## ZnO [F-43m], +1.5% biaxial strain in the (001) plane
DFT-PBEsol results
V/N: 11.9 Å³/atom
lab value: unstrained ZnO (P63mc): volume = 11.90 Å³/atom (298 K, diffraction)

## rock salt SrS
r2SCAN+D3(BJ) results
V/N: 27.2 Å³/atom
lab value: volume = 27.26 Å³/atom (diffraction)

## ordered Nb₀.₅Ta₀.₅W [Cmm2]
DFT-r2SCAN results
V/N: 16.8 Å³/atom

## ilmenite-type MgGeO₃
rigid-ion Morse (force field) results
V/N: 9.9 Å³/atom
lab value: volume = 9.67 Å³/atom (diffraction)

## C1 Li2 P2 [I4/mmm]
DFT (LDA) results
V/N: 22.7 Å³/atom

## B2 P1 Sb1 [R3m], +1.5% uniaxial strain along [0001]
r2SCAN+D4 results
V/N: 14.9 Å³/atom

## rock salt NaBr [Fm-3m]
DFT-PBEsol results
V/N: 26.0 Å³/atom
lab value: volume = 26.64 Å³/atom (diffraction)

## Pd
DFT-r2SCAN results
V/N: 15.0 Å³/atom
lab value: volume = 14.71 Å³/atom (diffraction)

## zinc-blende HgSe [F-43m]
PBE+D3(BJ) results
V/N: 29.6 Å³/atom
lab value: volume = 28.07 Å³/atom (diffraction)

## C1 O2 [I-42d]
rev-vdW-DF2 results
V/N: 7.7 Å³/atom
lab value: C1 O2 (Pa-3): volume = 14.82 Å³/atom (150 K, diffraction)

## Ag, at 1.5 GPa
AM05 results
V/N: 16.4 Å³/atom
lab value: Ag (Fm-3m) at ambient pressure: volume = 16.87 Å³/atom (diffraction)

## P1 Ta1 [P6₃/mmc]
DFT-r2SCAN results
remark: doubtful
V/N: 15.9 Å³/atom

## Al3 Mo1 [Pm-3m]
DFT-r2SCAN results
V/N: 15.1 Å³/atom
lab value: Al3 Mo1 (Cm): volume = 15.11 Å³/atom (diffraction)

## B2 YZn
rVV10 results
V/N: 23.0 Å³/atom
lab value: volume = 22.56 Å³/atom (diffraction)

## C15 ZrMo₂ [Fd-3m]
DFT-PBE results
V/N: 18.4 Å³/atom
lab value: volume = 18.20 Å³/atom (diffraction)

## Ta1 Ti1 W2 [P4/mmm]
DFT-PBEsol results
V/N: 16.1 Å³/atom